Simulation summary

formula	space group	system	method	remark	result	measured
TiNbCo4	F-43m	neutral Nb vacancy, 24-atom cell, from the pure elements	PBE	-	formation enthalpy 2.57 eV	-
SnGe2	P-6m2, No. 187	neutral interstitial Ge (Ge_{i}), 36-atom cell, Sn-rich growth conditions	PBE+D3(BJ)	-	formation enthalpy 1.68 eV	-
α-cristobalite GeO2	-	(001) surface, 9.1 Å thick film	PBE	-	calculated energy band gap 2.09 eV	bulk GeO2 (amorphous): optical gap 5.6 eV (absorption edge, fused glass)
CuSe	P4/nmm, No. 129	ultrathin sheet, thickness of 4 layers	LDA	-	density of electronic states g(E) within roughly 0.2 eV on either side of the Fermi level 0.666 states/eV per atom	-
NbP2	C2/m, No. 12	(100) surface, 7.7 Å thick film	PET-MAD-S 1.6 (machine-learned potential)	-	surface formation energy 2.21 J/m^2	-
fcc Co	-	-	PBE	-	total magnetic moment per atom 1.65 μB/atom	saturation moment per atom 1.74 μB (fcc, saturation magnetization)
SnSSe	P3m1, No. 156	ultrathin sheet, thickness of 3 layers	PBE0@PBE	doubtful	VBM depth below vacuum 7.13 eV	-
ordered Cd0.5Hg0.5S0.5Te0.5	R3m, No. 160	(11-20) surface, 4.4 Å thick film	MACE-MPA-0 (machine-learned potential)	-	surface formation energy 0.08 J/m^2	-
Na3SbO3	I-43m	-	RPBE	-	calculated width of the largest electronic gap close to E_F 3.175 eV; calculated energy gap between occupied and unoccupied states 3.175 eV	-
MnP-type CrP	-	-	PBEsol	-	mean atomic volume 11.7 Å³/atom	volume 12.47 Å³/atom (diffraction)
WC-type NbN	-	(11-20) surface, 5.8 Å thick film	r2SCAN+rVV10	-	WF 4.17 eV	NbN (phase not stated): work function 3.92 eV
CuSrP	P63/mmc, No. 194	Si-for-P substitution (Si_{P}), 1/8 substitution	r2SCAN	-	density of electronic states g(E) within roughly 0.4 eV on either side of the Fermi level 0.137 states/eV per atom	-